{"formula": "Nd2VO4(PO4)", "sg": "Pc", "xc": "r2SCAN meta-GGA", "compression modulus [GPa]": 119}
{"formula": "HfFe4P12", "sg": "Im-3", "xc": "r2SCAN meta-GGA", "compression modulus [GPa]": 172}
{"formula": "BeNiF6", "sg": "R-3", "xc": "r2SCAN+U", "compression modulus [GPa]": 79}
{"formula": "κ-Co3AlC", "sg": "Pm-3m", "xc": "r2SCAN meta-GGA", "compression modulus [GPa]": 224}
{"formula": "LiBiO3", "sg": "R3c", "xc": "r2SCAN meta-GGA", "compression modulus [GPa]": 105}
{"formula": "YBi2O4Cl", "sg": "P4/mmm", "xc": "r2SCAN meta-GGA", "compression modulus [GPa]": 78}
{"formula": "PtZrSe4", "sg": "R-3m", "xc": "r2SCAN+rVV10", "compression modulus [GPa]": 38}
{"formula": "ScAlMoO6", "sg": "P321", "xc": "r2SCAN+U", "compression modulus [GPa]": 193}
{"formula": "RaSrMg2S4", "sg": "Cm", "xc": "r2SCAN+rVV10", "compression modulus [GPa]": 52}
{"formula": "SmPO4", "sg": "P6222", "xc": "r2SCAN meta-GGA", "compression modulus [GPa]": 110, "experiment": "SmPO4 (P21/c): bulk modulus 127 GPa (polycrystal)"}
{"formula": "cubic perovskite KTaO3", "xc": "r2SCAN meta-GGA", "compression modulus [GPa]": 209, "experiment": "bulk modulus 235 GPa (cubic perovskite, adiabatic)"}
{"formula": "NaAlSe2", "sg": "I-42d", "xc": "r2SCAN meta-GGA", "compression modulus [GPa]": 32}
{"formula": "ZnO", "sg": "F-43m", "xc": "r2SCAN meta-GGA", "compression modulus [GPa]": 150, "experiment": "ZnO (wurtzite, P63mc): bulk modulus 139 GPa (low-temperature limit)"}
{"formula": "Ac4Ge3", "sg": "I-43d", "xc": "r2SCAN meta-GGA", "compression modulus [GPa]": 44}
{"formula": "NaLi2TaS4", "sg": "I-42m", "xc": "r2SCAN meta-GGA", "compression modulus [GPa]": 28}
{"formula": "CsBr2F", "sg": "P4/mmm", "xc": "r2SCAN+rVV10", "compression modulus [GPa]": 21}